Sulfur replacing tellurium in ordered Cd<sub>0.75</sub>Hg<sub>0.25</sub>Se<sub>0.5</sub>Te<sub>0.5</sub> (space group Cmm2) (1-in-8 replacement) was studied in GGA-PBEsol, where its energy of substitution equals -0.4 eV.
Within r²SCAN, a (101) slab of thorium germanide (Th<sub>2</sub>Ge) (space group I4/mcm) (thickness t = 11.6 Å) is found to have a ⟨d<sub>NN</sub>⟩ of 3.092 Å, a separation of the film's two opposite outermost atomic planes of 9.846 Å and a shortest interatomic distance of 3.012 Å.
Within GGA-PBEsol, iron replacing manganese in intermetallic Mn<sub>3</sub>Al<sub>10</sub> (space group P6<sub>3</sub>/mmc) (1-in-6 replacement) is found to have an average DOS within approximately ±0.4 eV of the Fermi level of 0.507 states/eV per atom, a spin polarization around the Fermi energy of 4.16 %, a net magnetic moment of the simulation cell (spin only) of 4.803 μ_B and a largest single-site spin moment (m<sub>max</sub>) of 1.105 μ_B.
Arsenic replacing bismuth in tetradymite (Bi<sub>2</sub>Te<sub>2</sub>S) (1-in-14 replacement) was studied in HSE06+D3(BJ), where its calculated largest spacing between adjacent energy levels near the Fermi level equals 0.580 eV and its calculated ε(lowest unoccupied) − ε(highest occupied) equals 0.580 eV. In experiments on undoped Bi2Te2S (R-3m), the band gap is 0.22 eV (polycrystal, from the Seebeck coefficient against temperature).
Within HSE, intermetallic V<sub>7</sub>W<sub>2</sub>Mo<sub>2</sub> (001) (space group C2/m) (thickness t = 5.7 Å) (remark: doubtful: it includes the strain energy of another functional's geometry) is found to have a surface energy σ of 3.2 J/m².
Ba2CdS3 (space group Pnma) was studied in r²SCAN, where its a-axis length equals 8.985 Å, its length of lattice vector b equals 4.367 Å and its length of lattice vector c equals 17.38 Å. As measured, it has a = 8.915, b = 4.336, c = 17.244 Å (on the paper's own axes).
Within r²SCAN, ruthenium replacing vanadium in C15 V<sub>2</sub>Ta (1-in-16 replacement) is found to have an energy of substitution of -2.1 eV.
Within GGA-PBEsol, a (0001)-cut slab of intermetallic CoNi<sub>2</sub> (film thickness ~12 Å, {111}-oriented with respect to the parent cubic axes, Fe in place of the outermost Ni) is found to have an average DOS within approximately ±0.2 eV of the Fermi level of 1.446 states/eV per atom, a spin polarization around the Fermi energy of -65.52 % and a largest single-site spin moment (m<sub>max</sub>) of 2.348 μ_B.
Within AM05, a (001)-cut slab of intermetallic Fe<sub>4</sub>Al<sub>3</sub> (slab thickness ca. 10 Å, Miller indices {100} referred to the underlying cubic lattice) is found to have a magnetic moment per atom of 1.1 μB per atom.
Within HSE, Pb substituting for Si in A15 Nb3Si (space group Pm-3n) (1 in 16) is found to have an average DOS within approximately ±0.4 eV of the Fermi level of 0.798 states/eV per atom.
Neutral antisite zinc on the arsenic sublattice (next to 1 Hf, 2 La and 3 Zn) in lanthanum zinc hafnium arsenide (LaZnHfAs<sub>3</sub>) (space group P2<sub>1</sub>/m) (24-atom simulation cell) was studied in optB88-vdW, where its average DOS within approximately ±0.4 eV of the Fermi level equals 0.257 states/eV per atom.
Within PET-OMat-S (machine-learned potential), a neutral phosphorus vacancy in barium palladium bismuth phosphide (BaPd<sub>4</sub>BiP<sub>2</sub>) (space group P4/mmm) (32-atom simulation cell, with respect to the elemental phases) is found to have an energy of formation of 1.5 eV.
Within vdW-DF3-opt1, Sb substituting for Ge in HfTi2GeO8 (space group Pmm2) (1 in 4) (remark: doubtful: it includes the strain energy of another functional's geometry) is found to have an energy of substitution of 1.5 eV.
In<sub>2</sub>AsPS<sub>2</sub> (space group Pm) was studied in LDA, where its average DOS within approximately ±0.4 eV of the Fermi level equals 0.125 states/eV per atom.
Within HSE, intermetallic CoAgCu<sub>4</sub> (110) (space group P4mm) (thickness t = 5.5 Å) (remark: doubtful) is found to have a spin polarization around the Fermi energy of 10.72 %.
Within MACE-MPA-0 (machine-learned potential), a neutral Ga-on-Pd antisite in MgRhPdGa (space group F-43m) (32-atom cell, from the pure elements) is found to have an energy of formation of 1.6 eV.
Within GGA-PBEsol, intermetallic BaSr<sub>4</sub>Ca<sub>8</sub> (space group C2/m) is found to have an average volume per atom of 45 Å3/atom.
Zn<sub>2</sub>Pb<sub>3</sub>S<sub>2</sub>Te<sub>3</sub> (010) (space group Cm) (thickness t = 4.1 Å) was studied in HSE, where its ionisation energy equals 5.5 eV.
intermetallic ScZrRu<sub>2</sub> (110) (space group Fm-3m) (thickness t = 4.5 Å) was studied in r²SCAN, where its vacuum work function equals 4.1 eV.
Lu substituting for Y (3-fold site) in Y3InN2 (space group P63/mmc) (1 in 18) was studied in r2SCAN+SOC, where its average DOS within approximately ±0.4 eV of the Fermi level equals 0.332 states/eV per atom.
lanthanum palladium copper germanide (La<sub>2</sub>PdCuGe<sub>2</sub>) (space group P-6m2) was studied in GGA-PBEsol, where its average DOS within approximately ±0.4 eV of the Fermi level equals 0.669 states/eV per atom.
Within r²SCAN, a (11-20) slab of lanthanum zinc silicide (LaZnSi) (space group P-6m2) (thickness t = 4.2 Å) is found to have a vacuum work function of 3.4 eV.
ordered CdSe<sub>0.2</sub>Te<sub>0.8</sub> (space group Imm2) was studied in PET-OMat-S (machine-learned potential), where its K<sub>0</sub> equals 36 GPa.
Aluminum replacing cobalt in intermetallic Ir<sub>7</sub>Co (space group Fm-3m) (1-in-4 replacement) was studied in HSE, where its average DOS within approximately ±0.4 eV of the Fermi level equals 0.534 states/eV per atom, its spin polarization around the Fermi energy equals -7.97 %, its net magnetic moment of the simulation cell (spin only) equals 8.921 μ_B and its largest single-site spin moment (m<sub>max</sub>) equals 2.444 μ_B.